Computed values

| compound | space group | case | theory | result | expt. |
|---|---|---|---|---|---|
| Sc3C2Cl | P-3m1 | - | r2SCAN meta-GGA | atomic volume 15 Å³/atom | - |
| rhombohedral TeCl₃F₃ | No. 160 | - | the learned potential PET-MAD, at its own relaxed structure and not DFT's | equilibrium volume predicted by a machine-learned interatomic potential 25.22 Å³/atom; formation energy E_f from a purely MLIP-based relaxation -1.313 eV per atom; E_hull (ML potential only, no DFT relaxation) 33 meV atom⁻¹ | - |
| rhombohedral LiNO₃ | No. 167 | - | r²SCAN+rVV10 | ε(0) 6 | - |
| KAlO2 | P41212 | gap: HSE06, wavelength: 589, thickness: 500 | r²SCAN+rVV10 | calculated Kane energy at the minimum direct band gap 0.00 eV | - |
| monoclinic Na₂LiCu₃N₂ | No. 12 | - | r2SCAN meta-GGA | slope of wavenumber versus pressure for the highest mode at the Brillouin zone centre 19.89 cm⁻¹ per GPa; Grüneisen parameter γ of the highest Γ-point mode 1.52; pressure slope dν/dP of the highest-wavenumber Raman band 9.81 cm⁻¹ per GPa; smallest zone-centre mode Grüneisen parameter γ_i (ω > 50 cm⁻¹) -0.39; B (hydrostatic compression) 60 GPa; maximum zone-center phonon frequency without the nonanalytic correction 784 cm-1 | - |
| rhombohedral CuScO₂ | - | - | r2SCAN meta-GGA | high-frequency dielectric constant 5.53 | - |
| monoclinic La₂MnRhO₆ | No. 12 | - | r2SCAN meta-GGA | magnetization M 0.0 μ_B/atom | LaRh0.5Mn0.5O3 (perovskite, partially B-site disordered, Pnma): saturation moment per atom = 0.34 μB (film, 10 K, SQUID magnetometry) |
| K2SbO(PO4) | P4/nmm | - | HSE06 hybrid DFT | calculated energy band gap 4.9 eV | - |
| tetragonal BaPt₂Al₂ | No. 129 | - | r2SCAN meta-GGA | atomic volume 21 Å³/atom | - |
| tetragonal SrH₂ | No. 139 | temperature: 300, doping: 20 | scattering in proportion to the density of states in r²SCAN with spin-orbit coupling | S (n-type, 10²⁰ cm⁻³, 300 K, τ ∝ 1/DOS) -117 uV/K; Seebeck coefficient at 300 K and a hole concentration of 10²⁰ cm⁻³ (scattering rate proportional to the DOS) 28 uV/K | - |
| BaAl2TeI6 | P1 | - | r²SCAN+rVV10 | atomic volume 41 Å³/atom | - |
| tetragonal Hg₂SnSe₄ | No. 82 | - | r²SCAN+rVV10 | calculated Kane energy at the minimum direct band gap 5.20 eV | - |